Simulation summary

At the PBE+U level, Eu3Ni4Al4 in #217 shows a calculated E_g sampled on the k-grid (possibly larger than the full-zone gap, set to 0 when less than 0.1 eV) of 0.00 eV.
According to PET-OMat-S (machine-learned potential), Si2N2O in Cmc21 (+1% uniaxial strain along [100]) has a lowest zone-center optical phonon frequency (negative if imaginary) of 173.0 cm⁻¹.
According to DFT-PBE, Ba2TiMoO6 in #123 (-1.5% biaxial strain in the (001) plane, other dimensions held) has an average nearest-neighbor distance ⟨d_NN⟩ of 2.152 angstrom, a shortest center-to-vertex distance in the Mo coordination polyhedron of 1.983 angstrom and a first-shell Mo bond distance (max.) of 2.055 angstrom.
According to MACE-MPA-0 (machine-learned potential), Co6TiSiGe5 in P6mm (remark: without LO-TO splitting) has a highest optical phonon frequency at Γ of 353 cm⁻¹.
According to DFT-PBEsol, SrBaPb2S6 in #121 (remark: doubtful) has a density of states N(E) averaged over approximately E_F ± 0.2 eV of 0.060 states/eV per atom.
At the DFT-r2SCAN level, ordered In0.25Al0.75As in #10 (at 2.5 GPa) shows a density of states N(E) averaged over approximately E_F ± 0.2 eV of 0.210 states/eV per atom.
At the PBE+D3(BJ) level, GePbCSn in #115 shows a volume per atom of 23.8 A^3/atom.
At the MACE-MPA-0 (machine-learned potential) level, Sc2AlGaP4 in P3m1 shows a formation energy of -0.68 eV/atom.
At the vdW-DF-C09 level, MgTiSe3 in P4mm (remark: doubtful: the gap is so narrow that the bands may be inverted) shows a directional harmonic mean hole mass ⟨1/m_h*⟩⁻¹ of 0.616 m_e.
At the DFT-PBE level, Pb2TiSnO6 in R3m shows a formation energy of -1.80 eV/atom.
According to DFT-PBE, TiO2(B) (+2.4% uniaxial strain along [001]) has a lattice parameter a of 12.22 angstrom, a b-axis lattice constant of 3.743 angstrom, a cell parameter along the c axis of 6.785 angstrom, a calculated density of 3.590 g/cm^3, an average nearest-neighbor distance ⟨d_NN⟩ of 1.863 angstrom and a shortest center-to-vertex distance in the Ti coordination polyhedron of 1.782 angstrom. Measurements on TiO2 (C2/m) find a = 12.197, b = 3.754, c = 6.535 Å (on the paper's own axes). Measurements on unstrained TiO2 (TiO2(B), monoclinic, C2/m) find a density of 3.73 g/cm³.
At the DFT-PBE level, Re3B in #63 (at 9 GPa) shows a volume per atom of 12.2 A^3/atom. In experiments on Re3B (Cmcm) at ambient pressure, the volume is 12.21 Å³/atom (diffraction).
At the DFT-PBE level, Ag2In2AsF in #99 (at 10 GPa) shows a density of states N(E) averaged over approximately E_F ± 0.2 eV of 0.265 states/eV per atom.
According to DFT-PBEsol, marcasite-type OsP2 has a calculated minimum direct band gap of 1.130 eV.
According to DFT-PBE, Ag5CuSn2 in Pmm2 (-3% biaxial strain in the (010) plane) has a first-shell Cu bond distance (max.) of 3.116 angstrom and a (010) out-of-plane strain of 4.736 %.
At the DFT-PBE level, ordered Cd0.5Zn0.5S in #115 shows a formation energy of -0.70 eV/atom.
At the WC level, Ta2O5 in Pbam shows a calculated VBM–CBM gap of 2.98 eV. When Ta2O5 (Amm2) is measured, the band gap is 4.0 eV (powder, diffuse reflectance).
According to DFT-PBEsol, In2GaAlO6 in #146 (-3% uniaxial strain along [11-20]) has a cell parameter along the c axis of 13.70 angstrom, a calculated density of 6.650 g/cm^3, an average nearest-neighbor distance ⟨d_NN⟩ of 1.943 angstrom, a shortest center-to-vertex distance in the O coordination polyhedron of 1.867 angstrom, a first-shell O bond distance (max.) of 2.297 angstrom and a mean ε_trans of 1.061 %.
At the DFT-PBEsol level, an ultrathin sheet of ordered InSe0.5S0.5 (+1.2% biaxial strain in its plane) shows an average nearest-neighbor distance ⟨d_NN⟩ of 2.586 angstrom, a thickness between the outermost atoms of 5.195 angstrom, a shortest center-to-vertex distance in the In coordination polyhedron of 2.544 angstrom and a first-shell In bond distance (max.) of 2.770 angstrom.
According to GFN1-xTB (tight binding), skippenite (Bi2Se2Te) in #166 (+1.6% uniaxial strain along [11-20], other dimensions held) has a strain energy of 1.427 meV per atom and a uniaxial stress (tension positive) of 1.043 GPa.
According to DFT-PBEsol, HfGeW2O10 in #25 (-1% biaxial strain in the (001) plane) has an average in-plane stress (σ_xx + σ_yy)/2 (tensile > 0) of -4.668 GPa.
According to DFT-PBEsol, Co4B3 in C2/c (+1% uniaxial strain along [100]) has a net magnetization of 0.14 Bohr magnetons per atom.
At the revPBE level, B2 NiGa in #221 shows a density of states N(E) averaged over approximately E_F ± 0.2 eV of 0.462 states/eV per atom and an average Fermi velocity of 6.928 10⁵ m/s.
At the rVV10 level, Fe4Co3Ni in #139 (+2.4% biaxial strain in the (100) plane) shows a net magnetization of 2.11 Bohr magnetons per atom.
According to DFT-r2SCAN, CrCoAs in #189 (remark: not the ground state; doubtful: it includes the strain energy of another functional's geometry) has a formation energy of -0.22 eV/atom.
According to DFT (LDA), PbTe3S in #8 has a volume per atom of 30.2 A^3/atom.
According to DFT-PBE, an ultrathin sheet of MoS2 (+1.2% biaxial strain in its plane) has an average nearest-neighbor distance ⟨d_NN⟩ of 2.422 angstrom, a thickness between the outermost atoms of 3.102 angstrom, a shortest center-to-vertex distance in the Mo coordination polyhedron of 2.422 angstrom and a first-shell Mo bond distance (max.) of 2.422 angstrom.
At the DFT-PBE level, VNbO4 in #51 (-3% uniaxial strain along [010]) shows a first-shell V bond distance (max.) of 2.047 angstrom and a mean ε_trans of 1.157 %.
According to DFT-PBE, A15 V3Ga in #223 (+1% biaxial strain in the (001) plane) has a density of states N(E) averaged over approximately E_F ± 0.2 eV of 1.839 states/eV per atom, a maximum local spin moment of 0.000 μ_B, a strain energy of 1.485 meV per atom and an average in-plane stress (σ_xx + σ_yy)/2 (tensile > 0) of 1.622 GPa.
At the DFT-PBEsol level, CdFeO2 in #123 (at 3 GPa) (remark: doubtful) shows a cell parameter along the c axis of 3.054 angstrom.
According to DFT-PBEsol, NiIrGe in #129 (on the lattice of RuIrGe) has a density of states N(E) averaged over approximately E_F ± 0.2 eV of 0.976 states/eV per atom.
According to DFT-PBEsol, an ultrathin sheet of In2SbBr (on the lattice of In2SbCl) has a conduction-band effective mass of 0.36 m_e.